With DFT-PBE, we obtain for LiNi4Ga (space group Amm2) a volume per atom of 11.4 Å3/atom. With r2SCAN+rVV10, we obtain for monoclinic MnRuCl6 (space group C2/c) a ΔH_f of -1.14 eV/atom. Calculations on elpasolite Na2LiAlH6 with DFT-PBE yield a net magnetization of 0.00 μB per atom. Calculations on delafossite CuFeO2 (space group R-3m) with r2SCAN+U+rVV10 yield a ΔH_f of -1.26 eV/atom. When it is measured, the formation enthalpy is -512.9 kJ/mol (298 K, Kubaschewski's thermochemical tables). With DFT-r2SCAN, we obtain for orthorhombic U6Se5S7 (space group Amm2) a volume per atom of 21.9 Å3/atom. With r2SCAN+rVV10, we obtain for LaPdBi (space group F-43m) a volume per atom of 27.2 Å3/atom. With DFT-r2SCAN, we obtain for cubic HfAuIn (space group F-43m) a density ρ of 12.25 g/cm³, an E_hull (compound itself excluded from the hull) of -77 meV per atom and an atomization energy per atom of 4.58 eV/atom. Calculations on tetragonal CaC2 (space group I4/mmm) with DFT-HSE06 yield a calculated smallest direct gap of 3.76 eV. With DFT-PBE, we obtain for monoclinic Sr2GaSbO6 (space group P2_1/c) a density ρ of 6.06 g/cm³ and an atomization energy per atom of 4.91 eV/atom. Experimentally, Sr2GaSbO6 (tetragonal, I4/m) has a density of 6.22 g/cm³. With r2SCAN+rVV10, we obtain for hexagonal Cs2CaYBr6 (space group P-6m2) a density ρ of 4.02 g/cm³, an E_hull (compound itself excluded from the hull) of 58 meV per atom and an atomization energy per atom of 3.79 eV/atom. Calculations on hexagonal Hf2In3C (space group P6_3/mmc) with DFT-r2SCAN yield a density ρ of 9.83 g/cm³, an E_hull (compound itself excluded from the hull) of 94 meV per atom, an atomization energy per atom of 5.04 eV/atom and a density of states at the Fermi level of 0.52 per eV per atom. With DFT-HSE06, we obtain for trigonal AgAlS2 (space group P3m1) a calculated smallest direct gap of 2.95 eV. Measurements on AgAlS2 (chalcopyrite, I-42d) find a band gap of 3.13 eV.